First-principles data

Task: estimate the r²SCAN result for UNCl in P4/nmm (+3% uniaxial strain along [001]) (remark: doubtful).
Answer: near-Fermi-level density of states (DOS, window half-width ≈ 0.2 eV) 0.495 states/eV per atom and degree of spin polarisation around EF 100 %

Task: estimate the SCAN result for InGa3BAs5 in R3m (at 6 GPa).
Answer: near-Fermi-level density of states (DOS, window half-width ≈ 0.2 eV) 0.025 states/eV per atom

Task: estimate the TM result for ordered Nb2In0.5Ga0.5C in P-6m2 ((0001)-plane biaxial strain: -2.4%, cell clamped out of plane).
Answer: near-Fermi-level density of states (DOS, window half-width ≈ 0.2 eV) 0.422 states/eV per atom

Task: estimate the r²SCAN result for AlNi3S4 in I-42m.
Answer: near-Fermi-level density of states (DOS, window half-width ≈ 0.2 eV) 0.850 states/eV per atom

Q: What does GAM give for HfZr2C2 in Immm?
A: The near-Fermi-level density of states (DOS, window half-width ≈ 0.2 eV) is 0.433 states/eV per atom.

Task: estimate the LDA (VWN) result for AuCrPPt4 in P4/mmm.
Answer: near-Fermi-level density of states (DOS, window half-width ≈ 0.2 eV) 0.756 states/eV per atom, degree of spin polarisation around EF 64.57 % and maximum local spin moment 3.184 μB

Task: estimate the v2-sregTM result for MnN2Pd in I-42d ([100] axis strained uniaxially by -2.4%).
Answer: near-Fermi-level density of states (DOS, window half-width ≈ 0.2 eV) 0.755 states/eV per atom

Task: estimate the r2SCAN+rVV10 result for Fe3GeO4 in I-42m (remark: not the ground state).
Answer: near-Fermi-level density of states (DOS, window half-width ≈ 0.2 eV) 0.350 states/eV per atom, degree of spin polarisation around EF -100 % and maximum local spin moment 3.604 μB

Q: What does r2SCAN-L give for W3Al in P4/mmm?
A: The near-Fermi-level density of states (DOS, window half-width ≈ 0.2 eV) is 0.692 states/eV per atom.

Task: estimate the HSE result for ScP in P-6m2.
Answer: near-Fermi-level density of states (DOS, window half-width ≈ 0.2 eV) 0.056 states/eV per atom

Task: estimate the GGA-PBEsol result for CuF6LiV in P312.
Answer: near-Fermi-level density of states (DOS, window half-width ≈ 0.2 eV) 0.684 states/eV per atom, degree of spin polarisation around EF 100 % and maximum local spin moment 1.360 μB

Q: What does LDA give for B2 CuTi in Pm-3m?
A: The near-Fermi-level density of states (DOS, window half-width ≈ 0.2 eV) is 1.590 states/eV per atom, the average Fermi velocity is 2.174 10⁵ m/s, the degree of spin polarisation around EF is 2.53 % and the maximum local spin moment is 0.244 μB.

Q: What does HSE give for Fe5Co2Pt in R3m (+3% biaxial strain in the (0001) plane)?
A: The near-Fermi-level density of states (DOS, window half-width ≈ 0.2 eV) is 0.261 states/eV per atom, the degree of spin polarisation around EF is -6.58 %, the maximum local spin moment is 3.398 μB, the elastic strain energy is 24.34 meV per atom and the mean biaxial stress (tension positive) is 9.936 GPa.

Task: estimate the GGA-PBEsol result for EuSe2 in Immm.
Answer: near-Fermi-level density of states (DOS, window half-width ≈ 0.2 eV) 1.018 states/eV per atom, degree of spin polarisation around EF 94.40 %, maximum local spin moment 6.287 μB and energy difference ΔE with respect to the P4/nmm phase 127.9 meV per atom

Q: What does MS-B86bl give for Se2Te4Ti2Zr in P3m1 (biaxially strained by -1.6% in the (0001) plane)?
A: The near-Fermi-level density of states (DOS, window half-width ≈ 0.2 eV) is 0.533 states/eV per atom.

Q: What does rev-vdW-DF2 give for Ga4N2PSb in R3m (on the lattice of Al4N2PSb)?
A: The near-Fermi-level density of states (DOS, window half-width ≈ 0.2 eV) is 0.180 states/eV per atom.

Task: estimate the r²SCAN result for C3Mo2Ta4 in P3m1.
Answer: near-Fermi-level density of states (DOS, window half-width ≈ 0.2 eV) 0.331 states/eV per atom

Task: estimate the r²SCAN result for bcc Ta (+1.12% shear, axes [001] and [110]).
Answer: near-Fermi-level density of states (DOS, window half-width ≈ 0.2 eV) 1.282 states/eV per atom, average Fermi velocity 6.116 10⁵ m/s, elastic strain energy 0.475 meV per atom and shear stress τ 0.762 GPa

Task: estimate the LDA result for MnTiW in I4mm (biaxially strained by +2% in the (110) plane).
Answer: near-Fermi-level density of states (DOS, window half-width ≈ 0.2 eV) 0.457 states/eV per atom and average Fermi velocity 4.979 10⁵ m/s

Task: estimate the GGA-PBEsol result for AsMo2Ni in P2_1/m (keeping the Ta2NiAs lattice).
Answer: near-Fermi-level density of states (DOS, window half-width ≈ 0.2 eV) 0.731 states/eV per atom

Q: What does HSE give for Fe3MnNiPt in Pmm2?
A: The near-Fermi-level density of states (DOS, window half-width ≈ 0.2 eV) is 0.291 states/eV per atom, the degree of spin polarisation around EF is -32.90 % and the maximum local spin moment is 3.702 μB.

Q: What does v2-sregTM give for fct FePt?
A: The near-Fermi-level density of states (DOS, window half-width ≈ 0.2 eV) is 0.601 states/eV per atom, the average Fermi velocity is 5.428 10⁵ m/s, the degree of spin polarisation around EF is -38.98 % and the maximum local spin moment is 2.956 μB.
Experiment gives it an ordered moment of 2.8 μB (for Fe, by neutron diffraction, on a bulk sample).

Task: estimate the GAM result for Ga2InLaPd in Imm2 (biaxially strained by +4.5% in the (100) plane).
Answer: near-Fermi-level density of states (DOS, window half-width ≈ 0.2 eV) 0.624 states/eV per atom

Q: What does r²SCAN give for Al3Co2W in P4/mmm?
A: The near-Fermi-level density of states (DOS, window half-width ≈ 0.2 eV) is 0.563 states/eV per atom, the elastic stiffness c11 is 372.9 GPa, the elastic stiffness c12 is 73.14 GPa, the elastic stiffness c13 is 189.1 GPa, the elastic stiffness c33 is 183.7 GPa and the elastic stiffness c44 is 135.1 GPa.

Task: estimate the r²SCAN result for BaMg2LaFe in P4/mmm (+1% biaxial strain in the (001) plane).
Answer: near-Fermi-level density of states (DOS, window half-width ≈ 0.2 eV) 0.848 states/eV per atom, elastic strain energy 0.999 meV per atom and mean biaxial stress (tension positive) 0.611 GPa

Q: What does optB88-vdW give for Zr2Te in Cmcm?
A: The near-Fermi-level density of states (DOS, window half-width ≈ 0.2 eV) is 0.704 states/eV per atom.

Task: estimate the HSE result for CoFe5Rh2 in I4/mmm (biaxially strained by -0.75% in the (001) plane).
Answer: near-Fermi-level density of states (DOS, window half-width ≈ 0.2 eV) 0.182 states/eV per atom, degree of spin polarisation around EF -6.81 %, maximum local spin moment 3.398 μB, elastic strain energy 1.403 meV per atom and mean biaxial stress (tension positive) -2.408 GPa

Task: estimate the OFR2 result for YRu2GeP in I4mm.
Answer: near-Fermi-level density of states (DOS, window half-width ≈ 0.2 eV) 0.347 states/eV per atom

Task: estimate the r²SCAN result for Ag3Cd in Pm-3m.
Answer: near-Fermi-level density of states (DOS, window half-width ≈ 0.2 eV) 0.261 states/eV per atom, average Fermi velocity 13.35 10⁵ m/s, GH 27.98 GPa, VRH Young's modulus 76.49 GPa, elastic stiffness c11 114.8 GPa and elastic stiffness c12 86.25 GPa

Task: estimate the r²SCAN result for Ag2CdPbS3Te in Cm.
Answer: near-Fermi-level density of states (DOS, window half-width ≈ 0.2 eV) 0.119 states/eV per atom, GH 12.49 GPa, VRH Young's modulus 34.51 GPa, ν_VRH 0.381, polycrystalline P-wave velocity 3.363 km/s and transverse acoustic velocity vT in polycrystalline form 1.473 km/s

Q: What does HSE give for NiPd2Ta in I4/mmm?
A: The near-Fermi-level density of states (DOS, window half-width ≈ 0.2 eV) is 0.283 states/eV per atom, the average Fermi velocity is 6.391 10⁵ m/s, the GH is 100.2 GPa, the VRH Young's modulus is 263.1 GPa, the elastic stiffness c11 is 318.5 GPa and the elastic stiffness c12 is 208.2 GPa.

Task: estimate the r²SCAN result for AlCuRu in Imma ([001] axis strained uniaxially by +1%).
Answer: near-Fermi-level density of states (DOS, window half-width ≈ 0.2 eV) 0.534 states/eV per atom, degree of spin polarisation around EF -27.92 %, maximum local spin moment 0.999 μB, elastic strain energy 1.031 meV per atom and uniaxial tensile stress (negative in compression) 2.571 GPa